With DFT-HSE06, we obtain for Sr2PtH4 (I4/mmm) a cell volume per atom of 15 Å^3/atom.
With BEEF-vdW, we obtain for NaPbSb (F-43m) an elastic stiffness constant C11 of 36.60 GPa, an elastic stiffness constant C12 of 21.78 GPa and an elastic stiffness constant C44 of -0.39 GPa.
With PET-MAD-S 1.6 (machine-learned potential), we obtain for FrPdH (Cmcm) a bulk modulus of 18 GPa.
Calculations on ordered BCl1.5I1.5 (P-6) (pressurized to 1 GPa) with rVV10 yield a lowest optical phonon frequency at Γ (imaginary shown as negative) of 41.48 1/cm.
Calculations on ruthenium sesquisilicide (Ru2Si3) (P-3m1) with DFT-HSE06 yield a cell volume per atom of 14 Å^3/atom. Experiment gives Ru2Si3 (P-4c2) a volume of 13.47 Å³/atom (diffraction).
With DFT-r2SCAN, we obtain for BeZnTe2 (P3m1) a conduction-band effective mass of 0.36 m_e.
With DFT-HSE06, we obtain for ScMoN3 (Ama2) ((100) plane strained biaxially by +4.5%, remaining dimensions unchanged) (remark: without LO-TO splitting) an ω_max(Γ) of 926 1/cm.
With SG4, we obtain for CaLaZnTaO6 (Cm) a computed Eg of 3.7 eV.
Calculations on In4AlGaP2As4 (Cm) (-0.75% equibiaxial strain in (001)) with DFT-HSE06 yield a computed smallest direct gap of 1.006 eV, a strain energy of 1.327 meV per atom and a mean in-plane normal stress in the tension-positive convention of -1.115 GPa.
Calculations on Li4CuNBr2 (Immm) with HISS yield a conduction-band effective mass of 0.46 m_e.
Calculations on Sc2AgAl (P4/mmm) with DFT-HSE06 yield a cell volume per atom of 20 Å^3/atom.
With DFT-r2SCAN, we obtain for Ga2AlN2As (Imm2) a ΔEf of -0.5 eV atom⁻¹.
With Stillinger-Weber (force field), we obtain for Cd4ZnSeTe4 (R3m) a G_Hill of 21.68 GPa, an E_VRH of 56.38 GPa, an elastic stiffness constant C11 of 80.64 GPa, an elastic stiffness constant C12 of 33.38 GPa, an elastic stiffness constant C13 of 29.30 GPa and an elastic stiffness constant C33 of 78.34 GPa.
Calculations on InSH (P-6m2) with WC yield a DOS within ~0.2 eV of EF of 0.309 states/eV per atom and a mean Fermi velocity ⟨vF⟩ of 5.419 10⁵ m/s.
Calculations on ordered Hf0.5Zr0.5V5 (C2/m) with DFT-r2SCAN (remark: without LO-TO splitting) yield an ω_max(Γ) of 267 1/cm.
With r²SCAN-L, we obtain for Fe7Al2 (P-3m1) (+3.6% biaxial strain in the (0001) plane, other dimensions held) a DOS within ~0.2 eV of EF of 0.605 states/eV per atom, a spin polarisation near the Fermi level of -28.49 %, a maximum local spin moment of 2.495 μB, a strain energy of 32.16 meV per atom and a mean in-plane normal stress in the tension-positive convention of 12.79 GPa.
Calculations on BiSbGeO5 (Cm) (+2.4% uniaxial strain along [001], other dimensions held) with DFT-r2SCAN yield a strain energy of 3.270 meV per atom and an axial stress under uniaxial loading (tensile positive) of 2.879 GPa.
Calculations on YZrSn (P4/nmm) (on the lattice of YZrBi) with r²SCAN+rVV10 yield a DOS within ~0.2 eV of EF of 0.672 states/eV per atom.
Calculations on ZrCdGa2 (P4/mmm) with r²SCAN+SOC yield a computed Eg of 0.0 eV.
With MACE-MPA-0 (machine-learned potential), we obtain for CoN (F-43m) (at 9 GPa) a cell volume per atom of 9 Å^3/atom.
Calculations on LuC3O6H3 (R3m) with DFT-HSE06 yield a computed smallest direct gap of 5.809 eV.
Calculations on HfZrMoTe6 (P3m1) with optPBE-vdW yield a cell volume per atom of 30 Å^3/atom.
With DFT-PBEsol, we obtain for RuPt2 (I4/mmm) a lowest optical phonon frequency at Γ (imaginary shown as negative) of 141.6 1/cm.
Calculations on CuSnAsTe (R3m) with LAK yield a DOS within ~0.2 eV of EF of 0.169 states/eV per atom and a mean Fermi velocity ⟨vF⟩ of 4.171 10⁵ m/s.
With DFT-PBEsol, we obtain for HfTi2N (Cmmm) a lowest optical phonon frequency at Γ (imaginary shown as negative) of 151.4 1/cm, an e-ph coupling constant of 0.202 and an electronic mean free path at T = 300 K of 10.50 nm.
Calculations on MgAu2S4 (I41/a) with WC yield a ΔEf of -0.4 eV atom⁻¹.
With GAM, we obtain for AgIn3Sb2Te2 (P-4m2) ((001) plane strained biaxially by +3%, remaining dimensions unchanged) a lowest optical phonon frequency at Γ (imaginary shown as negative) of 30.03 1/cm.
With PET-OMat-S (machine-learned potential), we obtain for Cu6SnWSe4S4 (Imm2) (+2.4% biaxial strain in the (010) plane) a cell volume per atom of 22 Å^3/atom.
Calculations on zinc-blende Sn0.5Ge0.5 with SCAN yield a computed Eg of 0.0 eV.
Calculations on Zr3GeO8 (P-43m) with evGW0@r²SCAN yield a computed Eg of 6.0 eV.
With SG4, we obtain for WPtCd (P4/nmm) a computed Eg of 0.0 eV.
Calculations on AlBN2 (P-4m2) ((110) plane strained biaxially by +1.5%, remaining dimensions unchanged) with HSE06+BSE yield a refractive index at 589 nm including excitonic effects of 2.269.